Task: estimate the r²SCAN+D4 result for Mo1 O8 W1 Zr1 (P3m1, No. 156).
Answer: net magnetic moment μ 0.00 Bohr magnetons per atom

Q: What does r²SCAN+rVV10 give for ZrBi (Fm-3m)?
A: The K_0 is 89 GPa.

Q: What does HSE06 give for Li2 O6 Te1 Zr1 (R3, No. 146)?
A: The theoretical smallest direct band-gap energy E_g,dir is 5.27 eV.

Task: estimate the r²SCAN+rVV10 result for O3-LiCrO2.
Answer: net magnetic moment μ 0.00 Bohr magnetons per atom

Q: What does HSE06 give for PbFCl-type ZrOS?
A: The formation energy per atom is -2.67 eV per atom.

Task: estimate the r2SCAN result for a (11-21) slab of As1 Mo1 (P-6m2, No. 187).
Answer: surface energy γ 1.68 J m⁻²

Q: What does r2SCAN give for Ba1 O6 Se2 Zn1 (P21/c, No. 14)?
A: The theoretical energy band gap is 4.28 eV.
In experiments on Ba1 O6 Se2 Zn1 (monoclinic), the optical gap is 3.8 eV.

Q: What does HSE06 give for Al2 O4 Sr1 (P21/c, No. 14)?
A: The theoretical energy band gap is 6.16 eV.
Measurements on Al2 O4 Sr1 (P21) find an optical gap of 6.5 eV (onset of fundamental absorption in VUV spectra).